How well do first-principles methods describe PbBi6O4(PO4)4 (P-1)?

Volume: measured: 13.91 Å³/atom (293 K, diffraction); 13.73 Å³/atom (diffraction) | calculated: r2SCAN meta-GGA 13.82 Å³/atom; HSE06 hybrid DFT 14 Å³/atom; r²SCAN+rVV10 13.52 Å³/atom